Relaxed structures from a DFT study of Mn on In's site in In2O3 (Ia-3)

They can include metastable forms and reference structures, such as a clean host or a free molecule. Learned potentials proposed many of the starting structures, and made any amorphous part.

A periodic cell (In31MnO48, charge +2, net moment 2 μB), relaxed in HSE06:
80
Lattice="0 0 -10.1568 0 10.1568 0 10.1568 0 0" pbc="T T T"
In 2.487 2.903 -10.147
In 2.57 7.98 -10.141
In 5.109 10.135 -10.144
O 6.482 3.73 -9.172
O 1.421 6.487 -9.164
O 8.821 8.82 -9.179
O 3.421 1.16 -8.956
O 9.182 1.423 -8.823
O 0.955 3.702 -8.821
O 6.022 6.517 -8.841
O 6.393 0.979 -8.732
O 3.723 4.022 -8.728
O 8.799 6.06 -8.732
O 4.056 8.883 -8.712
O 1.518 9.305 -8.585
In 5.089 2.529 -7.922
In 10.152 7.601 -7.931
Mn 2.842 0 -7.62
In 2.196 5.078 -7.62
In 7.263 5.078 -7.62
In 7.974 10.155 -7.62
In 10.152 2.554 -7.309
In 5.089 7.628 -7.317
O 1.518 0.85 -6.653
O 4.055 1.272 -6.53
O 8.799 4.095 -6.508
O 3.724 6.133 -6.513
O 6.393 9.176 -6.507
O 6.021 3.638 -6.398
O 0.955 6.454 -6.419
O 9.181 8.733 -6.416
O 3.421 8.995 -6.285
O 8.822 1.335 -6.062
O 1.42 3.668 -6.075
O 6.483 6.425 -6.067
In 5.108 0.019 -5.096
In 2.57 2.176 -5.099
In 7.634 2.878 -5.078
In 5.083 5.099 -5.065
In 10.142 5.05 -5.072
In 2.488 7.252 -5.093
In 7.615 7.94 -5.066
In 0.018 10.122 -5.08
O 6.518 1.343 -4.119
O 3.659 3.736 -4.121
O 8.734 6.412 -4.106
O 1.458 8.803 -4.104
O 0.998 1.397 -3.783
O 4.08 6.536 -3.76
O 6.028 8.743 -3.754
O 3.758 0.958 -3.699
O 9.187 3.643 -3.741
O 6.419 4.107 -3.657
O 1.329 6.039 -3.66
O 8.827 9.172 -3.653
In 5.089 2.547 -2.884
In 0.002 7.611 -2.864
In 2.231 -0.001 -2.542
In 7.287 -0.001 -2.541
In 2.872 5.078 -2.542
In 7.957 5.078 -2.542
In 0.003 2.544 -2.219
In 5.089 7.608 -2.199
O 8.827 0.984 -1.43
O 1.329 4.116 -1.422
O 6.419 6.048 -1.426
O 3.759 9.197 -1.385
O 6.028 1.412 -1.329
O 4.08 3.62 -1.323
O 9.187 6.513 -1.342
O 0.997 8.758 -1.301
O 1.459 1.352 -0.979
O 8.734 3.744 -0.977
O 3.66 6.42 -0.962
O 6.518 8.812 -0.964
In 0.018 0.033 -0.004
In 7.615 2.215 -0.017
In 5.083 5.057 -0.018
In 10.142 5.105 -0.011
In 7.634 7.277 -0.004

A periodic cell (In31MnO48, charge +1, net moment 3 μB), relaxed in HSE06:
80
Lattice="0 0 -10.1568 0 10.1568 0 10.1568 0 0" pbc="T T T"
In 7.626 7.29 -10.151
In 0.04 0.033 -10.14
In 5.072 0.026 -10.145
In 2.508 2.878 -10.142
In 2.559 7.999 -10.126
O 6.486 3.739 -9.182
O 1.423 6.472 -9.171
O 8.812 8.825 -9.179
O 3.471 1.245 -9.045
O 9.188 1.425 -8.819
O 0.958 3.692 -8.821
O 6.015 6.532 -8.826
O 6.41 0.985 -8.739
O 3.729 4.07 -8.735
O 8.8 6.067 -8.73
O 4.069 8.91 -8.691
O 1.514 9.284 -8.613
In 5.064 2.526 -7.958
In 0.024 7.625 -7.942
Mn 2.918 0 -7.62
In 7.97 -0.001 -7.62
In 2.196 5.077 -7.62
In 7.263 5.078 -7.619
In 0.025 2.53 -7.298
In 5.064 7.629 -7.281
O 1.514 0.871 -6.626
O 4.069 1.245 -6.549
O 8.801 4.088 -6.51
O 3.73 6.085 -6.505
O 6.411 9.17 -6.5
O 6.015 3.622 -6.414
O 0.959 6.463 -6.42
O 9.188 8.73 -6.421
O 3.471 8.91 -6.195
O 8.813 1.331 -6.061
O 1.423 3.683 -6.068
O 6.486 6.416 -6.057
In 2.56 2.157 -5.114
In 7.626 2.866 -5.088
In 5.075 5.082 -5.074
In 10.146 5.055 -5.078
In 2.509 7.277 -5.098
In 7.621 7.944 -5.07
In 0.039 10.122 -5.1
In 5.072 10.129 -5.094
O 6.498 1.33 -4.131
O 3.653 3.718 -4.131
O 8.734 6.411 -4.105
O 1.43 8.8 -4.081
O 0.985 1.406 -3.785
O 3.745 0.952 -3.697
O 9.179 3.644 -3.743
O 6.418 4.102 -3.663
O 1.333 6.042 -3.664
O 4.087 6.516 -3.746
O 6.031 8.729 -3.742
O 8.818 9.179 -3.662
In 5.078 2.541 -2.896
In 10.156 7.616 -2.864
In 7.281 -0.001 -2.541
In 2.872 5.078 -2.542
In 7.952 5.078 -2.542
In 2.206 10.156 -2.542
In 0 2.54 -2.219
In 5.079 7.614 -2.187
O 8.819 0.977 -1.422
O 1.333 4.114 -1.419
O 6.419 6.054 -1.42
O 3.745 9.204 -1.387
O 6.031 1.426 -1.341
O 4.087 3.639 -1.337
O 9.179 6.512 -1.34
O 0.985 8.749 -1.298
O 1.431 1.354 -1.002
O 8.733 3.744 -0.979
O 3.653 6.438 -0.953
O 6.497 8.825 -0.951
In 7.621 2.211 -0.013
In 5.075 5.074 -0.009
In 10.146 5.101 -0.006

A periodic cell (In31MnO48, net moment 4 μB), relaxed in HSE06 with forces of up to 0.16 eV/Å left:
80
Lattice="0 0 -10.1568 0 10.1568 0 10.1568 0 0" pbc="T T T"
In 0.022 0.024 -10.151
In 5.075 5.089 -10.154
In 5.055 0.036 -10.138
In 7.617 7.29 -10.147
In 2.556 7.996 -10.124
O 3.64 1.369 -9.213
O 6.49 3.746 -9.187
O 1.413 6.462 -9.176
O 8.784 8.819 -9.184
O 9.192 1.428 -8.822
O 0.967 3.677 -8.824
O 6.017 6.544 -8.812
O 6.438 0.979 -8.739
O 3.73 4.123 -8.741
O 8.798 6.057 -8.733
O 4.017 8.882 -8.702
O 1.415 9.266 -8.653
In 5.043 2.512 -7.974
In 0.012 7.622 -7.948
In 2.194 5.077 -7.62
In 7.253 5.078 -7.618
Mn 2.794 10.138 -7.622
In 7.972 10.155 -7.62
In 0.019 2.529 -7.294
In 5.045 7.643 -7.261
O 1.429 0.877 -6.596
O 4.038 1.29 -6.519
O 8.803 4.097 -6.51
O 3.731 6.035 -6.498
O 6.438 9.177 -6.5
O 6.024 3.619 -6.427
O 0.967 6.477 -6.417
O 9.192 8.726 -6.419
O 8.79 1.335 -6.058
O 1.416 3.689 -6.066
O 6.491 6.412 -6.051
O 3.638 8.791 -6.026
In 2.565 2.155 -5.121
In 7.62 2.866 -5.094
In 5.076 5.068 -5.084
In 10.154 5.061 -5.082
In 2.544 7.265 -5.072
In 7.616 7.951 -5.073
In 0.026 10.129 -5.093
In 5.059 10.127 -5.102
O 6.495 1.329 -4.137
O 3.654 3.715 -4.134
O 8.738 6.414 -4.106
O 1.42 8.801 -4.081
O 0.983 1.414 -3.783
O 3.742 0.96 -3.672
O 9.183 3.648 -3.744
O 6.426 4.1 -3.667
O 1.34 6.041 -3.659
O 4.113 6.484 -3.72
O 6.05 8.728 -3.726
O 8.816 9.181 -3.657
In 5.08 2.537 -2.899
In 0.001 7.618 -2.869
In 2.202 0 -2.542
In 7.27 0 -2.541
In 2.886 5.077 -2.542
In 7.956 5.078 -2.542
In 0.003 2.537 -2.218
In 5.08 7.62 -2.183
O 8.816 0.975 -1.427
O 6.05 1.429 -1.356
O 4.113 3.675 -1.362
O 1.34 4.114 -1.425
O 6.426 6.056 -1.415
O 3.739 9.194 -1.403
O 9.182 6.508 -1.34
O 0.98 8.741 -1.306
O 1.419 1.353 -1.004
O 8.737 3.741 -0.979
O 3.652 6.442 -0.95
O 6.488 8.829 -0.942
In 7.615 2.206 -0.009
In 2.544 2.89 -0.011
In 10.152 5.091 -0.003

A periodic cell (In31MnO48, charge +4), relaxed in HSE06 with forces of up to 0.12 eV/Å left:
80
Lattice="0 0 -10.1568 0 10.1568 0 10.1568 0 0" pbc="T T T"
O 8.854 8.809 -9.166
O 6.48 3.705 -9.145
O 1.405 6.528 -9.146
O 6.053 6.469 -8.874
O 4.066 8.716 -8.875
O 9.171 1.411 -8.841
O 0.943 3.742 -8.834
O 3.29 0.981 -8.697
O 6.34 0.963 -8.718
O 3.708 3.929 -8.712
O 8.785 6.026 -8.744
O 1.516 9.29 -8.487
In 10.057 7.502 -7.887
In 5.127 2.543 -7.836
Mn 2.592 0.001 -7.616
In 7.971 0 -7.62
In 2.214 5.078 -7.62
In 7.249 5.078 -7.62
In 10.057 2.655 -7.353
In 5.127 7.612 -7.406
O 1.517 0.866 -6.741
O 8.785 4.13 -6.496
O 3.708 6.227 -6.529
O 3.294 9.175 -6.539
O 6.34 9.191 -6.523
O 4.064 1.438 -6.368
O 6.052 3.686 -6.366
O 0.943 6.413 -6.406
O 9.169 8.745 -6.4
O 8.854 1.348 -6.074
O 1.405 3.628 -6.094
O 6.481 6.45 -6.094
In 5.191 0.143 -5.083
In 7.651 2.91 -5.058
In 10.139 5.043 -5.051
In 5.116 5.138 -5.051
In 7.593 7.934 -5.06
In 2.617 2.274 -5.013
In 2.457 7.183 -5.047
In 10.093 10.133 -4.983
O 1.486 8.816 -4.155
O 6.589 1.374 -4.088
O 3.69 3.803 -4.088
O 8.731 6.414 -4.106
O 1.032 1.393 -3.788
O 4.089 6.554 -3.776
O 6.031 8.779 -3.78
O 3.8 0.994 -3.652
O 9.206 3.639 -3.742
O 6.428 4.118 -3.642
O 1.322 6.032 -3.634
O 8.828 9.149 -3.613
In 0.008 7.604 -2.861
In 5.124 2.563 -2.848
In 2.278 -0.001 -2.541
In 2.89 5.077 -2.542
In 7.971 5.078 -2.542
In 7.287 10.156 -2.542
In 0.009 2.552 -2.223
In 5.125 7.591 -2.237
O 8.828 1.007 -1.47
O 1.322 4.123 -1.448
O 6.429 6.037 -1.441
O 3.8 9.161 -1.434
O 6.032 1.376 -1.305
O 4.088 3.601 -1.308
O 9.207 6.516 -1.341
O 1.032 8.762 -1.294
O 8.731 3.742 -0.978
O 3.691 6.352 -0.997
O 6.589 8.781 -0.996
O 1.486 1.339 -0.926
In 10.094 0.022 -0.1
In 2.618 7.881 -0.071
In 7.593 2.221 -0.023
In 2.457 2.972 -0.036
In 5.116 5.018 -0.033
In 10.139 5.113 -0.033
In 7.652 7.245 -0.026
In 5.191 10.012 -0.002

A periodic cell (In31MnO48, charge +4, net moment 4 μB), relaxed in HSE06 with forces of up to 0.12 eV/Å left:
80
Lattice="0 0 -10.1568 0 10.1568 0 10.1568 0 0" pbc="T T T"
In 5.032 5.043 -10.153
In 10.135 5.136 -10.076
In 7.659 7.316 -10.12
In 2.579 7.982 -10.147
In 5.105 10.12 -10.123
In 2.479 2.783 -10.03
O 6.493 3.736 -9.175
O 1.425 6.488 -9.167
O 8.84 8.828 -9.168
O 3.438 1.14 -8.945
O 6.041 6.512 -8.905
O 9.194 1.429 -8.83
O 0.975 3.705 -8.835
O 6.409 0.977 -8.731
O 3.747 4.003 -8.696
O 8.801 6.082 -8.697
O 4.063 8.853 -8.724
O 1.538 9.313 -8.578
In 5.117 2.513 -7.895
In 0.019 7.622 -7.91
In 2.218 5.082 -7.613
In 7.275 5.078 -7.614
Mn 2.839 10.143 -7.613
In 7.982 10.15 -7.621
In 0.018 2.539 -7.317
In 5.111 7.636 -7.344
O 1.534 0.857 -6.681
O 4.068 1.295 -6.512
O 8.818 4.083 -6.525
O 3.732 6.163 -6.534
O 6.394 9.18 -6.505
O 0.966 6.449 -6.423
O 9.182 8.725 -6.411
O 6.058 3.642 -6.328
O 3.407 9.03 -6.314
O 8.844 1.312 -6.077
O 1.424 3.672 -6.078
O 6.491 6.425 -6.089
In 5.12 0.052 -5.107
In 2.575 2.18 -5.112
In 7.687 2.821 -5.136
In 5.057 5.133 -5.101
In 10.148 5.053 -5.091
In 2.473 7.271 -5.117
In 7.616 7.947 -5.066
In 0.025 10.101 -5.089
O 6.498 1.446 -4.092
O 3.687 3.749 -4.129
O 8.75 6.412 -4.102
O 1.459 8.8 -4.11
O 0.995 1.387 -3.806
O 9.13 3.623 -3.753
O 4.075 6.577 -3.802
O 6.028 8.789 -3.76
O 3.745 0.957 -3.703
O 1.311 6.036 -3.652
O 8.818 9.18 -3.649
O 6.304 4.244 -3.419
In 0.001 7.633 -2.861
In 4.999 2.509 -2.843
In 2.913 5.145 -2.61
In 7.264 0.004 -2.548
In 8.077 5.088 -2.523
In 2.23 10.144 -2.548
In 10.12 2.444 -2.268
In 5.065 7.635 -2.23
O 6.33 5.885 -1.586
O 1.378 4.1 -1.493
O 8.778 0.975 -1.42
O 3.758 9.206 -1.387
O 5.995 1.42 -1.308
O 3.885 3.596 -1.308
O 9.171 6.518 -1.301
O 0.995 8.758 -1.3
O 1.415 1.362 -0.996
O 8.873 3.738 -0.972
O 3.675 6.419 -0.985
O 6.507 8.748 -0.981
In 0.011 0.028 -0.006
In 7.626 2.214 -0.001

A periodic cell (In31MnO48, charge +4), relaxed in DD-RSH-CAM with forces of up to 0.14 eV/Å left:
80
Lattice="0 0 -10.1568 0 10.1568 0 10.1568 0 0" pbc="T T T"
In 7.651 7.254 -10.152
In 5.088 5.047 -10.146
O 6.456 3.677 -9.134
O 1.368 6.546 -9.116
O 8.845 8.8 -9.149
O 3.421 1.275 -8.973
O 1.575 9.55 -8.861
O 9.124 1.43 -8.817
O 0.947 3.727 -8.81
O 6.087 6.441 -8.815
O 6.317 0.92 -8.695
O 3.711 4.059 -8.69
O 8.782 6.01 -8.718
O 4.069 8.556 -8.698
In 5.067 2.537 -7.866
In 10.049 7.506 -7.876
Mn 2.599 0.344 -7.834
In 7.279 4.996 -7.614
In 2.194 5.09 -7.604
In 7.973 10.143 -7.619
O 3.62 9.16 -7.509
In 10.068 2.625 -7.33
In 5.284 7.452 -7.234
O 1.463 0.868 -6.807
O 8.786 4.085 -6.464
O 6.339 9.133 -6.456
O 3.958 1.316 -6.442
O 6.023 3.627 -6.356
O 3.73 6.243 -6.446
O 0.947 6.399 -6.386
O 9.152 8.723 -6.393
O 8.837 1.319 -6.064
O 1.408 3.637 -6.071
O 6.564 6.343 -5.992
In 5.209 0.146 -5.059
In 2.593 2.244 -5.02
In 7.655 2.882 -5.037
In 10.134 5.018 -5.032
In 5.118 5.077 -4.992
In 2.447 7.112 -4.983
In 7.618 7.918 -5
In 10.109 10.103 -5.011
O 1.537 8.811 -4.215
O 6.574 1.365 -4.071
O 3.681 3.76 -4.06
O 8.747 6.395 -4.062
O 1.022 1.369 -3.827
O 3.802 0.973 -3.662
O 9.195 3.631 -3.717
O 4.096 6.508 -3.707
O 6.032 8.773 -3.723
O 6.437 4.09 -3.615
O 1.311 6.006 -3.6
O 8.832 9.139 -3.619
In 5.109 2.567 -2.826
In 10.145 7.578 -2.848
In 2.25 0.009 -2.551
In 2.89 5.077 -2.485
In 7.958 5.065 -2.501
In 7.301 10.146 -2.513
In 0.008 2.546 -2.212
In 5.099 7.602 -2.171
O 8.816 0.991 -1.431
O 1.323 4.142 -1.405
O 6.417 6.048 -1.391
O 0.987 8.773 -1.394
O 6.056 1.41 -1.315
O 4.087 3.636 -1.289
O 9.184 6.503 -1.311
O 3.755 9.205 -1.296
O 1.439 1.39 -1.028
O 8.736 3.736 -0.965
O 3.662 6.424 -0.94
O 6.526 8.795 -0.94
In 10.139 0.053 -0.055
In 2.462 7.935 -0.078
In 7.608 2.222 -0.007
In 2.465 2.96 -0.015
In 10.128 5.097 -0.002
In 5.163 10.139 -0.028

A periodic cell (In31MnO48, charge +4, net moment 2 μB), relaxed in DD-RSH-CAM with forces of up to 0.25 eV/Å left:
80
Lattice="0 0 -10.1568 0 10.1568 0 10.1568 0 0" pbc="T T T"
In 5.095 5.08 -10.141
In 10.155 5.092 -10.15
In 7.655 7.277 -10.149
O 3.682 1.322 -9.226
O 6.48 3.694 -9.161
O 1.371 6.55 -9.118
O 8.829 8.799 -9.146
O 1.552 9.539 -8.915
O 9.153 1.43 -8.813
O 0.978 3.7 -8.803
O 6.109 6.446 -8.795
O 6.38 0.924 -8.704
O 3.726 4.1 -8.701
O 8.8 6.005 -8.716
O 4.028 8.454 -8.538
In 5.076 2.535 -7.951
Mn 2.629 0.492 -7.885
In 10.06 7.522 -7.883
In 7.299 4.973 -7.633
In 2.2 5.084 -7.617
In 7.959 10.145 -7.623
O 3.564 8.877 -7.406
In 10.035 2.636 -7.327
In 5.343 7.373 -7.155
O 1.156 0.782 -6.737
O 3.776 1.308 -6.521
O 8.784 4.09 -6.453
O 5.995 3.588 -6.377
O 3.754 6.183 -6.409
O 0.964 6.389 -6.389
O 9.12 8.712 -6.393
O 6.286 9.127 -6.436
O 8.75 1.314 -6.054
O 1.402 3.606 -6.073
O 6.623 6.294 -5.951
In 5.197 0.115 -5.028
In 2.584 2.288 -4.958
In 7.641 2.875 -5.043
In 10.134 5.018 -5.028
In 5.12 5.059 -4.986
In 2.456 7.101 -4.974
In 7.626 7.915 -4.973
In 10.074 10.109 -5.007
O 1.534 8.805 -4.225
O 6.545 1.364 -4.075
O 8.761 6.396 -4.051
O 3.689 3.772 -4.04
O 1.014 1.371 -3.833
O 3.801 0.977 -3.693
O 9.198 3.629 -3.716
O 4.104 6.514 -3.689
O 6.039 8.768 -3.707
O 6.456 4.1 -3.624
O 1.319 5.995 -3.598
O 8.823 9.139 -3.611
In 10.145 7.569 -2.856
In 5.133 2.597 -2.832
In 2.233 0.006 -2.569
In 7.311 -0.001 -2.502
In 2.903 5.106 -2.457
In 7.968 5.072 -2.488
In 0.021 2.556 -2.202
In 5.09 7.627 -2.142
O 8.833 0.992 -1.427
O 6.11 1.468 -1.353
O 1.353 4.143 -1.393
O 6.426 6.074 -1.383
O 0.96 8.782 -1.436
O 4.125 3.682 -1.308
O 9.192 6.504 -1.303
O 3.739 9.214 -1.308
O 1.449 1.395 -1.059
O 8.76 3.742 -0.962
O 3.654 6.468 -0.909
O 6.496 8.836 -0.919
In 5.135 0.118 -0.101
In 2.4 7.981 -0.1
In 10.153 0.055 -0.048
In 7.647 2.225 -0.001
In 2.529 2.933 -0.037

A periodic cell (In31MnO48, charge +3, net moment 1 μB), relaxed in DD-RSH-CAM with forces of up to 0.22 eV/Å left:
80
Lattice="0 0 -10.1568 0 10.1568 0 10.1568 0 0" pbc="T T T"
In 5.187 10.081 -10.153
In 2.545 7.979 -10.138
O 6.51 3.736 -9.165
O 1.425 6.489 -9.154
O 8.81 8.825 -9.172
O 3.132 1.223 -9.015
O 6.056 6.496 -8.86
O 9.155 1.425 -8.824
O 0.949 3.732 -8.823
O 6.349 0.982 -8.743
O 3.74 3.983 -8.725
O 8.812 6.072 -8.738
O 4.038 8.928 -8.58
O 1.468 9.283 -8.632
In 5.17 2.589 -7.898
In 10.153 7.601 -7.923
Mn 2.767 -0.001 -7.62
In 7.984 -0.001 -7.62
In 2.196 5.078 -7.62
In 7.314 5.078 -7.62
In 10.152 2.554 -7.317
In 5.17 7.566 -7.342
O 4.037 1.228 -6.661
O 1.469 0.872 -6.607
O 8.812 4.084 -6.502
O 3.74 6.172 -6.515
O 6.349 9.173 -6.497
O 6.056 3.659 -6.379
O 0.95 6.424 -6.417
O 9.155 8.73 -6.416
O 3.134 8.933 -6.224
O 8.811 1.33 -6.068
O 1.425 3.666 -6.086
O 6.51 6.42 -6.074
In 5.186 0.074 -5.087
In 2.545 2.177 -5.102
In 7.667 2.888 -5.066
In 10.138 5.041 -5.073
In 5.107 5.099 -5.052
In 7.629 7.93 -5.051
In 0.016 10.121 -5.077
In 2.449 7.151 -5.042
O 6.539 1.364 -4.111
O 3.682 3.714 -4.134
O 8.747 6.409 -4.095
O 1.474 8.794 -4.116
O 3.768 0.939 -3.769
O 1.009 1.383 -3.761
O 9.199 3.642 -3.739
O 6.433 4.105 -3.657
O 4.087 6.503 -3.741
O 6.043 8.754 -3.743
O 8.833 9.167 -3.657
O 1.323 6.013 -3.64
In 5.101 2.557 -2.884
In 0.008 7.615 -2.865
In 2.234 -0.001 -2.542
In 7.308 -0.001 -2.542
In 2.894 5.078 -2.542
In 7.97 5.078 -2.542
In 0.008 2.54 -2.219
In 5.101 7.599 -2.199
O 8.833 0.988 -1.426
O 1.323 4.142 -1.443
O 6.434 6.05 -1.426
O 6.044 1.401 -1.339
O 4.087 3.652 -1.342
O 9.199 6.513 -1.344
O 1.009 8.772 -1.322
O 3.768 9.216 -1.315
O 1.474 1.361 -0.968
O 8.747 3.746 -0.989
O 6.539 8.791 -0.972
O 3.683 6.441 -0.949
In 0.016 0.035 -0.007
In 7.629 2.225 -0.032
In 2.449 3.004 -0.041
In 5.107 5.056 -0.032
In 10.138 5.115 -0.01
In 7.667 7.267 -0.017

A periodic cell (In31MnO48, charge +1, net moment 3 μB), relaxed in DD-RSH-CAM with forces of up to 0.16 eV/Å left:
80
Lattice="0 0 -10.1568 0 10.1568 0 10.1568 0 0" pbc="T T T"
In 7.627 7.286 -10.153
In 0.036 0.034 -10.142
In 5.077 0.022 -10.148
In 2.505 2.882 -10.143
In 2.555 8 -10.13
O 6.48 3.737 -9.181
O 1.415 6.477 -9.169
O 8.818 8.82 -9.177
O 3.485 1.253 -9.048
O 9.186 1.419 -8.816
O 0.96 3.698 -8.817
O 6.018 6.526 -8.821
O 6.413 0.987 -8.746
O 3.725 4.067 -8.741
O 8.796 6.067 -8.738
O 4.073 8.913 -8.69
O 1.519 9.28 -8.621
In 5.067 2.528 -7.96
In 0.02 7.622 -7.941
Mn 2.926 -0.001 -7.62
In 7.973 -0.001 -7.62
In 2.193 5.077 -7.62
In 7.263 5.078 -7.62
In 0.021 2.533 -7.299
In 5.067 7.627 -7.279
O 1.519 0.875 -6.618
O 4.073 1.242 -6.55
O 8.796 4.088 -6.503
O 3.725 6.088 -6.499
O 6.413 9.169 -6.493
O 6.019 3.629 -6.419
O 0.961 6.457 -6.423
O 9.186 8.736 -6.424
O 3.484 8.902 -6.192
O 8.819 1.335 -6.064
O 1.415 3.678 -6.071
O 6.481 6.419 -6.058
In 2.556 2.156 -5.111
In 7.627 2.87 -5.087
In 5.075 5.081 -5.074
In 10.145 5.056 -5.077
In 2.505 7.274 -5.097
In 7.62 7.945 -5.07
In 0.035 10.122 -5.098
In 5.077 10.133 -5.092
O 6.494 1.337 -4.127
O 3.66 3.713 -4.129
O 8.738 6.415 -4.103
O 1.422 8.796 -4.079
O 0.986 1.398 -3.781
O 3.74 0.954 -3.704
O 9.178 3.651 -3.739
O 6.422 4.1 -3.669
O 1.336 6.043 -3.669
O 4.085 6.509 -3.742
O 6.032 8.736 -3.738
O 8.812 9.175 -3.666
In 5.079 2.542 -2.897
In 10.155 7.615 -2.866
In 7.279 -0.001 -2.542
In 2.872 5.078 -2.542
In 7.954 5.078 -2.542
In 2.203 10.156 -2.542
In 10.155 2.541 -2.217
In 5.079 7.614 -2.187
O 8.813 0.981 -1.417
O 1.336 4.113 -1.414
O 6.422 6.055 -1.414
O 3.741 9.201 -1.38
O 6.032 1.419 -1.345
O 4.085 3.647 -1.341
O 9.178 6.505 -1.345
O 0.985 8.757 -1.302
O 1.423 1.358 -1.004
O 8.738 3.741 -0.98
O 3.66 6.443 -0.954
O 6.493 8.818 -0.955
In 7.62 2.21 -0.013
In 5.075 5.074 -0.009
In 10.145 5.099 -0.006

A periodic cell (In31MnO48, net moment 4 μB), relaxed in DD-RSH-CAM with forces of up to 0.17 eV/Å left:
80
Lattice="0 0 -10.1568 0 10.1568 0 10.1568 0 0" pbc="T T T"
In 0.02 0.025 -10.152
In 5.074 5.092 -10.152
In 5.056 0.038 -10.14
In 7.615 7.284 -10.145
In 2.551 8.005 -10.124
O 3.667 1.396 -9.239
O 6.484 3.743 -9.189
O 1.403 6.471 -9.175
O 8.791 8.814 -9.18
O 9.193 1.42 -8.818
O 0.967 3.686 -8.821
O 6.018 6.535 -8.8
O 6.446 0.978 -8.749
O 3.721 4.128 -8.749
O 8.791 6.058 -8.741
O 4.023 8.889 -8.697
O 1.421 9.263 -8.663
In 5.045 2.513 -7.986
In 0.011 7.619 -7.948
In 7.975 -0.001 -7.62
In 2.188 5.077 -7.62
In 7.25 5.077 -7.62
Mn 2.799 10.142 -7.62
In 0.014 2.534 -7.294
In 5.045 7.643 -7.249
O 1.432 0.881 -6.585
O 4.039 1.28 -6.53
O 8.794 4.097 -6.498
O 3.721 6.03 -6.488
O 6.446 9.177 -6.491
O 6.024 3.626 -6.438
O 0.967 6.467 -6.42
O 9.193 8.734 -6.424
O 8.797 1.341 -6.061
O 1.405 3.68 -6.067
O 6.484 6.414 -6.05
O 3.664 8.764 -6.003
In 2.56 2.148 -5.122
In 7.618 2.871 -5.095
In 5.075 5.064 -5.085
In 10.152 5.062 -5.08
In 2.545 7.256 -5.065
In 7.614 7.952 -5.072
In 0.022 10.128 -5.091
In 5.059 10.123 -5.101
O 6.487 1.336 -4.138
O 3.663 3.703 -4.136
O 8.743 6.418 -4.103
O 1.41 8.795 -4.079
O 0.981 1.402 -3.775
O 3.735 0.961 -3.684
O 9.183 3.654 -3.738
O 6.432 4.098 -3.675
O 1.348 6.038 -3.666
O 4.113 6.469 -3.711
O 6.052 8.735 -3.718
O 8.809 9.178 -3.663
In 5.08 2.536 -2.903
In 0.001 7.616 -2.874
In 2.2 0 -2.542
In 7.265 0 -2.542
In 2.892 5.077 -2.541
In 7.957 5.078 -2.541
In 0.001 2.538 -2.211
In 5.078 7.621 -2.179
O 8.809 0.977 -1.421
O 6.054 1.422 -1.365
O 4.113 3.688 -1.372
O 1.347 4.115 -1.419
O 6.431 6.059 -1.406
O 3.732 9.195 -1.393
O 9.183 6.502 -1.345
O 0.978 8.753 -1.313
O 1.41 1.359 -1.005
O 8.743 3.737 -0.981
O 3.662 6.454 -0.945
O 6.481 8.821 -0.943
In 7.614 2.204 -0.011
In 2.546 2.9 -0.018
In 10.15 5.091 -0.004

A periodic cell (In31MnO48, charge +4, net moment 4 μB), relaxed in DD-RSH-CAM with forces of up to 0.15 eV/Å left:
80
Lattice="0 0 -10.1568 0 10.1568 0 10.1568 0 0" pbc="T T T"
In 0.026 0.041 -10.154
In 2.578 2.797 -10.05
In 10.068 5.108 -10.104
In 2.515 7.992 -10.142
In 5.089 10.154 -10.107
O 6.465 3.724 -9.197
O 1.387 6.485 -9.153
O 8.825 8.806 -9.165
O 3.506 1.216 -9.033
O 1.011 3.704 -8.923
O 6.03 6.516 -8.861
O 9.195 1.417 -8.836
O 6.425 0.977 -8.725
O 3.765 4.045 -8.675
O 8.786 6.05 -8.682
O 1.527 9.338 -8.683
O 4.065 8.919 -8.535
In 5.12 2.5 -7.916
In 0.008 7.632 -7.914
Mn 2.891 0.057 -7.682
In 7.182 5.086 -7.683
In 7.976 0.009 -7.625
In 2.222 5.111 -7.628
In 0.14 2.456 -7.38
In 5.179 7.581 -7.311
O 8.951 4.189 -6.762
O 1.522 0.928 -6.662
O 4.094 1.2 -6.535
O 3.75 6.188 -6.492
O 6.377 9.15 -6.463
O 6.156 3.612 -6.397
O 0.95 6.436 -6.401
O 9.174 8.784 -6.418
O 3.153 8.957 -6.226
O 8.815 1.441 -6.087
O 1.428 3.693 -6.105
O 6.525 6.387 -6.064
In 5.144 0.023 -5.051
In 2.561 2.17 -5.113
In 5.124 5.088 -5.056
In 0.013 10.128 -5.084
In 7.564 2.783 -4.984
In 0.06 5.053 -5.02
In 2.464 7.187 -5.037
In 7.63 7.934 -5.045
O 3.7 3.717 -4.145
O 8.767 6.398 -4.092
O 1.449 8.788 -4.101
O 6.492 1.302 -4.046
O 0.977 1.38 -3.807
O 9.148 3.632 -3.841
O 3.732 0.946 -3.717
O 4.114 6.518 -3.748
O 6.025 8.727 -3.724
O 8.808 9.173 -3.661
O 6.404 4.072 -3.621
O 1.341 6.013 -3.588
In 5.044 2.522 -2.846
In 10.144 7.635 -2.845
In 2.987 5.113 -2.58
In 2.213 0.005 -2.539
In 7.938 5.091 -2.54
In 7.261 10.113 -2.497
In 10.052 2.45 -2.297
In 5.078 7.625 -2.158
O 1.226 4.187 -1.681
O 8.788 0.959 -1.419
O 6.414 6.051 -1.409
O 5.999 1.42 -1.306
O 3.974 3.64 -1.313
O 9.187 6.493 -1.322
O 0.977 8.803 -1.324
O 3.727 9.207 -1.316
O 1.409 1.478 -1.036
O 8.76 3.727 -1.021
O 3.655 6.439 -0.946
O 6.48 8.812 -0.925
In 7.611 2.207 -0.02
In 5.063 5.062 -0.015
In 7.638 7.296 -0.005
